SiO2 (P6322), Te substituting for Si, 1 in 12 by SCAN+rVV10 (remark: doubtful: it includes the strain energy of another functional's geometry) => substitution energy E_sub 7.69 eV
La-Au-Ga compound La2Au2Ga (P4/mbm), (100) facet, 3.9 Å film by r²SCAN => ⟨dNN⟩ 3.075 angstrom, film thickness t from the outermost nuclear positions 2.806 angstrom, minimum distance between any two atoms 3.069 angstrom
Sr-Mg-Cu compound SrMgCu2 (P63/mmc), neutral point defect Vac_{Sr}, 32-atom cell, from the pure elements by HSE06 (remark: doubtful: it includes the strain energy of another functional's geometry) => defect formation enthalpy ΔHf 2.42 eV
Mg6SeS5 (Pm) by r²SCAN => enthalpy of formation -1.62 eV atom⁻¹
Fe4Ni3 (R3m) by r²SCAN => magnetic moment per atom 1.91 μB/atom
ZrPtSSe3 (Cm), sheet, 2 layers by LDA (remark: doubtful) => IP 5.31 eV
RhNiCuZn (F-43m), (110) surface, 8.2 Å film by PBEsol => magnetic moment per atom 0.16 μB/atom
calcium copper germanide Ca2Cu3Ge (P63/mmc), neutral point defect Vac_{Ge}, 36-atom cell, from the pure elements by r²SCAN => defect formation enthalpy ΔHf 2.55 eV
L12 AuCu3, point defect Si_{Cu}, 1 in 24 by PBEsol => substitution energy E_sub -0.13 eV
Au-Al compound AuAl7 (Fm-3m) by HSE06 (remark: doubtful) => electronic density of states near the Fermi level (within about 0.4 eV) 0.304 states/eV per atom
AsFrSe3 (P21) by r²SCAN => enthalpy of formation -0.60 eV atom⁻¹
Ag2O4Se(001) surface (Fddd), 12.5 Å film by r²SCAN => IP 6.52 eV
strontium nickel germanide SrNi2Ge2 (I4/mmm), (101) facet, 3.8 Å film by r²SCAN (remark: doubtful) => vacuum work function 4.49 eV
Ca-Mg-In compound CaMgIn (P-62m), (10-10) facet, 20.7 Å film by PBEsol => specific surface energy 0.91 J m⁻²
dysprosium aluminum carbide DyAl3C3 (P63/mmc), neutral point defect Vac_{C} (5-fold site), 42-atom cell, from the pure elements by MACE-MPA-0 (machine-learned potential) => defect formation enthalpy ΔHf 2.07 eV
barium iron tantalum oxide Ba2FeTaO6 (Fm-3m), neutral point defect Fe_{Ta}, 40-atom cell by r²SCAN+rVV10 (remark: not the ground state) => net spin magnetic moment per cell 23 Bohr magnetons, largest on-site spin moment 4.102 Bohr magnetons
La2BiSbO4Te2 (Amm2) by PBEsol => average volume per atom 20.1 Å³/atom
Co-Pd-Ni compound Co2PdNi3 (C2/m), (100) facet, 8.2 Å film by r²SCAN+rVV10 => vacuum work function 4.95 eV
magnesium molybdenum oxide MgMoO4 (C2/c), 2D slab, 1 layer by HSE06+D3 => calculated lowest direct band-gap energy E_dir 4.888 eV; vs measured: bulk MgMoO4 (C2/m): band gap = 4.97 eV (single crystal, optical absorption edge)
Cd5S3Te2 (Cm), neutral point defect Vac_{S} (site 2 of 3), 30-atom cell, from the pure elements by vdW-DF3-opt2 (remark: doubtful: it includes the strain energy of another functional's geometry) => defect formation enthalpy ΔHf 2.80 eV
V-Rh compound VRh (P2/m) by PET-OMat-S (machine-learned potential) => bulk modulus B0 219 GPa
infinite-layer CuO2Sr (P4/mmm), point defect Zn_{Cu}, 1 in 8 by PBEsol (remark: doubtful) => substitution energy E_sub -1.13 eV
palladium nickel telluride Pd2NiTe4 (C2/m), point defect Fe_{Pd}, 1 in 8 by PBEsol => substitution energy E_sub 0.79 eV
titanium tin sulfide TiSn2S6 (R-3), 2D slab, 1 layer by HSE06+D3 => IP 7.39 eV